| compound | space group | system | expt. | theory | remark | result |
|---|---|---|---|---|---|---|
| Cs2KMoBr6 | Fm-3m | - | - | DFT (PBEsol) | - | hole mass (harmonic mean over directions) 2.423 m_e; shear modulus (Hill average) 6.48 GPa; Young's modulus (Hill average) 17.25 GPa; elastic constant C11 41.29 GPa; elastic constant C12 4.96 GPa; elastic constant C44 2.69 GPa |
| Mg2CdZnO4 | P3m1 | +2.4% biaxial strain in the (0001) plane, other dimensions held | - | HISS | - | calculated smallest direct gap 3.021 eV; hole mass (harmonic mean over directions) 1.260 m_e |
| La3In4Ge2 | C2/m | - | - | DFT (PBEsol) | - | formation energy -0.59 eV per atom |
| CaLiP | P63/mmc | - | - | DFT (PBEsol) | - | elastic Debye temperature 542.0 K |
| LaPd3 | P63/mmc | - | LaPd3 (Pm-3m): band gap 0 eV (a metal, no gap) | HSE06 hybrid DFT | - | calculated band gap 0.00 eV |
| Heusler MnCo2Si | Fm-3m | - | saturation moment per atom 1.27 μB (full-Heusler, bulk) | HSE06 hybrid DFT | - | net magnetic moment 1.26 μB per atom |
| ZrSi5N8 | I-4 | - | - | GFN1-xTB (tight binding) | without LO-TO splitting | highest zone-center phonon frequency 839 cm⁻¹ |
| CoSn2 | I4/mcm | uniaxial strain ∥ [100]: +2% | unstrained CoSn2 (I4/mcm): volume 18.42 Å³/atom (diffraction) | DFT (PBEsol) | - | volume 17.9 Å³ per atom |
| Ba3FeSn2O9 | P-3m1 | +1.6% uniaxial strain along [11-20], other dimensions held | - | PET-OMat-S (machine-learned potential) | - | energy relative to the unstrained cell 2.387 meV/atom; uniaxial stress, positive in tension 3.298 GPa |
| ScTiNi | Pnma | - | - | HSE12s | - | density of states within about 0.4 eV of the Fermi level 0.483 states/eV per atom |
| Mn5Fe2Co3 | P4/mmm | +2% biaxial strain in (100), no Poisson relaxation | - | DFT (PBEsol) | - | calculated band gap 0.00 eV |
| K2AgCl | Cmcm | +6.75% shear, axes [001] and [100] | - | DFT (PBEsol) | - | energy relative to the unstrained cell 5.346 meV/atom; shear stress 0.771 GPa |
| Mn2FeCoC4 | I-4 | -1.2% uniaxial strain along [001] | - | PBEsol+DMFT | - | largest lasting moment of a d shell in the paramagnet 0.630 μB; largest instantaneous moment of a d shell 1.941 μB; mass enhancement of the quasiparticles 1.800 |
| Mo3Al | Fm-3m | - | - | DFT (PBEsol) | - | density of states within about 0.2 eV of the Fermi level 0.820 states/eV per atom; mean Fermi velocity 4.444 10⁵ m/s |
| γ-Ni2SiO4 | - | biaxial ε_∥ = +1%, (001) plane | - | HSE06 hybrid DFT | - | calculated band gap 4.56 eV |
| Ta6AlGa | P-4m2 | - | - | SevenNet-0 (machine-learned potential) | - | volume 17.6 Å³ per atom |
| CsPbGeO3F | P-6m2 | - | - | DFT (PBEsol) | - | lowest optical phonon at the zone centre (negative if imaginary) -192.3 cm⁻¹ |
| HfPdSi | Pnma | biaxial ε_∥ = -3%, (001) plane | - | r2SCAN meta-GGA | - | energy relative to the unstrained cell 32.31 meV/atom; mean in-plane stress, positive in tension -11.12 GPa |
| cubic KNbO3 | - | uniaxial strain ∥ [001]: -1% | - | DFT (PBEsol) | doubtful: two programs disagree under PBEsol | extinction coefficient at 193 nm 0.413 |
| C15 LaFe2 | - | - | - | r2SCAN+rVV10 | - | volume 17.6 Å³ per atom |
| K2NiF4-type Ba2ZrO4 | - | - | - | HSE06 hybrid DFT | - | calculated smallest direct gap 4.820 eV |
| RuAsSe | P21 | - | - | DD-RSH-CAM | - | calculated band gap 1.50 eV |
| PtNi7 | Cmmm | biaxial ε_∥ = +2.4%, (001) plane | - | DFT (PBEsol) | - | volume 11.2 Å³ per atom |
| Mn2N | Pbcn | spin polarisation off | - | DFT (PBEsol) | - | density of states within about 0.4 eV of the Fermi level 1.305 states/eV per atom |